Calculated properties

At the PET-OMAD-S (machine-learned potential) level, In8N2As4BiSb in Cm shows a formation energy of 0.10 eV/atom. At the PBEsol level, manganese substituting for vanadium (Mn_{V}) in tantalum vanadium oxide (Ta2VO6) in P4_2/mnm, no. 136 (1/4 substitution) (remark: not the ground state) shows a net spin moment of the cell of 13.92 μB and a largest spin moment on one atom of 4.121 μB. According to SCAN+rVV10, Pb substituting for In in wurtzite InAs in P63mc (1 in 24) (remark: doubtful) has a net spin moment of the cell of 0.250 μB and a largest spin moment on one atom of 0.027 μB. According to HISS, antimony substituting for sulfur (Sb_{S}) (site 2 of 3) in indium sulfide (In2S3) in P1, no. 1 (1/21 substitution) (remark: doubtful) has a calculated widest gap near the Fermi level of 0.962 eV. Measurements on undoped In2S3 (I41/amd) find a band gap of 2.12 eV (powder, optical characterisation). According to PBEsol, a neutral vacant palladium site (Va_{Pd}) in Zr-Pt-Pd-In compound ZrPtPdIn in F-43m, no. 216 (32 atoms/cell) has a density of states within about 0.4 eV of the Fermi level of 0.593 states/eV per atom. According to r2SCAN+rVV10, ordered Ta0.5Nb0.5N in P321, no. 150 has a density of states within about 0.4 eV of the Fermi level of 0.113 states/eV per atom. According to PBEsol, Zr substituting for Ti in Ti2Rh6B in Fm-3m (1 in 8) has a substitution energy of -0.55 eV. According to PBEsol, a (110)-oriented surface of Ti-Rh-Co-Zn compound TiRhCoZn in F-43m, no. 216 (8.3 Å thick film) has a work function of 4.60 eV. At the r2SCAN level, magnesium substituting for zinc (Mg_{Zn}) (next to 1 Pd and 2 Zn) in Ba-Pd-Zn compound Ba3Pd2Zn4 in C2/m, no. 12 (1/12 substitution) shows a lattice constant a of 12.19 Å, a lattice constant b of 4.527 Å, a lattice constant c of 9.151 Å, a mean distance from the doped site to its 3 nearest neighbours of 2.740 Å and a change in volume per atom of 1.514 %. At the r2SCAN+SOC level, Cd substituting for Mg in CaMg4Sn3 in P4/mmm (25% Cd) shows a density of states within about 0.4 eV of the Fermi level of 0.242 states/eV per atom. At the HISS level, a neutral tantalum-on-niobium antisite (Ta_{Nb}) (site 2 of 3) in Ta-Nb compound TaNb6 in I4/mmm, no. 139 (35 atoms/cell) shows a density of states within about 0.4 eV of the Fermi level of 1.144 states/eV per atom. According to r2SCAN+SOC, Zr8C3N2 in C2/m, no. 12 has a density of states within about 0.4 eV of the Fermi level of 0.393 states/eV per atom.